Calculated properties

Within r2SCAN, L12 triiron aluminide is found to have an average volume per atom of 12 Å^3/atom.
Within r2SCAN, TlTa$_6$Se$_8$ (P$\bar{6}$) is found to have an average volume per atom of 21 Å^3/atom.
Within r2SCAN, IrSn2Si (P21/c) is found to have an average volume per atom of 20 Å^3/atom.
Within r2SCAN, NiV$_9$O$_{15}$ (P$\bar{1}$) is found to have an average volume per atom of 10 Å^3/atom.
SrLa$_2$O$_4$ (Pnma) was studied in r2SCAN, where its average volume per atom equals 17 Å^3/atom.
LiAlC (P4/nmm) was studied in r2SCAN, where its average volume per atom equals 11 Å^3/atom.
Within r2SCAN+rVV10, Mo3N5 (Cmcm) is found to have an average volume per atom of 12 Å^3/atom.
Ti$_2$Mo$_2$Tc (R$\bar{3}$m) was studied in r2SCAN, where its average volume per atom equals 15 Å^3/atom.
Nb$_6$BiTe (P4mm) was studied in r2SCAN, where its average volume per atom equals 21 Å^3/atom.
Within HSE06+D3, Pr$_2$SeS$_2$ (Pnma) is found to have an average volume per atom of 24 Å^3/atom.
Within r2SCAN, InAlO$_3$ (R$\bar{3}$) is found to have an average volume per atom of 11 Å^3/atom.
Mo$_3$O$_2$S$_4$ (Cm) was studied in r2SCAN, where its average volume per atom equals 17 Å^3/atom.
Within r2SCAN+rVV10, Mg$_2$TiO$_2$N (I4/mmm) is found to have an average volume per atom of 9 Å^3/atom.
CoNi (R$\bar{3}$m) was studied in r2SCAN, where its average volume per atom equals 11 Å^3/atom.
Sr$_4$SmAsS$_4$ (I4/m) was studied in r2SCAN+rVV10, where its average volume per atom equals 27 Å^3/atom.
Within PBEsol, LiY$_4$AlSi$_2$ (I4/mcm) is found to have an average volume per atom of 23 Å^3/atom.
Within r2SCAN, neodymium tantalate (P2$_1$/c) is found to have an average volume per atom of 13 Å^3/atom. When NdTaO4 (C2/c) is measured, the volume is 13.12 Å³/atom (diffraction).
Within r2SCAN+rVV10, Sc$_5$ZnSb$_3$ (P6$_3$/mcm) is found to have an average volume per atom of 21 Å^3/atom.
Within r2SCAN+rVV10, CdAl$_2$SiSb$_4$ (I$\bar{4}$2m) is found to have an average volume per atom of 29 Å^3/atom.
tricopper silicide (I4/mmm) was studied in r2SCAN, where its average volume per atom equals 12 Å^3/atom.
Ba2CBi (P1) was studied in r2SCAN+rVV10, where its average volume per atom equals 34 Å^3/atom.
RbHgI3 (P4/mmm) was studied in r2SCAN+rVV10, where its average volume per atom equals 39 Å^3/atom.
gallium arsenate (Cmcm) was studied in r2SCAN+rVV10, where its average volume per atom equals 11 Å^3/atom. Experimentally, GaAsO4 (P3121) has a volume of 13.63 Å³/atom (293 K, diffraction).
Mg$_9$PdSi$_{10}$P$_{20}$ (P1) was studied in r2SCAN, where its average volume per atom equals 21 Å^3/atom.
Sc17RuMo3O36 (P1) was studied in r2SCAN, where its average volume per atom equals 11 Å^3/atom.
LiPd3H4 (Pm-3m) was studied in r2SCAN, where its average volume per atom equals 8 Å^3/atom.
CaCoPt$_5$Sb (P4/mmm) was studied in r2SCAN, where its average volume per atom equals 16 Å^3/atom.
Mg3HfPd4Cd2 (C2/m) was studied in PBEsol, where its average volume per atom equals 17 Å^3/atom.
La$_2$Ni$_2$Sn$_3$Sb (Pmma) was studied in r2SCAN, where its average volume per atom equals 24 Å^3/atom.
YIrZn (Cmcm) was studied in r2SCAN, where its average volume per atom equals 19 Å^3/atom.
Within r2SCAN, K$_8$Sn$_4$(AsO$_3$)(AsO$_4$)$_7$ (P3) (without spin polarization) is found to have an average volume per atom of 17 Å^3/atom.
Within r2SCAN, RhSnF$_7$ (Imma) is found to have an average volume per atom of 15 Å^3/atom.